First-principles data

We ran r2SCAN+D4 on the (041) surface of HfGeTe4 (Cmc21) and found that its surface energy is 0.23 J/m^2.
When the (310) face of Co1 Mn1 (Pm-3m) is calculated with r²SCAN, the surface energy is 2.33 J/m^2.
When GdCl2 (P63/mmc) is calculated with r2SCAN+rVV10, the compression modulus is 27 GPa.
We ran r2SCAN+rVV10 on Bi1 Ge2 La4 (I-42d) (remark: the magnetic order is undecided) and found that its magnetization M is 0.08 μ_B/atom.
When Rh2O3(II)-type Fe2O3 is calculated with r2SCAN+U (on a learned potential's structures, which DFT didn't relax again where its forces were small, with any size correction from that potential's own relaxations), the V_O hopping barrier E_mig for the easiest percolating pathway is 0.85 eV.
We ran r²SCAN on Pd2MnIn (Fm-3m) (remark: the magnetic order is undecided) and found that its maximum local magnetic moment is 4.22 μ_B, its spontaneous magnetization is 0.80 T, its magnitude of the spin polarization at the Fermi level is 18 % and its ferromagnetic stabilization energy relative to the lowest competing magnetic order is 1 meV per magnetic atom. Experiment gives it an ordered moment of 4.3 μB (cubic, for Mn, 4.2 K).
When Bi1 La1 Se1 (P4/nmm) is calculated with r2SCAN+rVV10, the shear modulus μ is 40 GPa and the Young modulus is 99 GPa.
When Ga2TeS2 (I41md) is calculated with r2SCAN+rVV10, the ε_STH − ε_VBM is 0.29 eV and the E_ST(h⁺) is 0.07 eV.
When La3 Mg3 Ru2 (P4/mmm) is calculated with r2SCAN+rVV10, the shear modulus μ is 23 GPa and the Young modulus is 59 GPa.
We ran r²SCAN on Sb1 Ti6 Zn1 (P-6m2) (no spin) and found that its average volume per atom is 16.9 Å^3/atom.
When a neutral Fe vacancy in Fe2CoPt5 (P4/mmm) is calculated with r²SCAN, the change in total cell magnetization due to one vacancy is -3.66 μ_B.
We ran PET-MAD on the (0001) face of Al1 C3 Ta4 (P6_3/mmc) and found that its MLIP molecular adsorption energy of CO (MLIP-relaxed structures) is -2.58 eV.
We ran r²SCAN on the (130) face of Al1 Hf1 Mo1 (Cmcm) and found that its work function is 4.11 eV.
When As3 Mg2 P1 Sn2 (C2) is calculated with r2SCAN+rVV10, the crystallographic density D_x is 4.21 g cm⁻³, the energy above the convex hull of competing phases is 2 meV atom⁻¹ and the atomization energy per atom is 3.31 eV atom⁻¹.
When CeSb2 (Cmce) is calculated with r2SCAN+rVV10, the calculated bandgap energy is 0.00 eV. In experiments on it, the band gap is 0 eV (a metal, no gap).
When Al31 As24 Mo1 Sb8 (Cm) is calculated with r2SCAN+rVV10, the E_f is -0.44 eV atom⁻¹.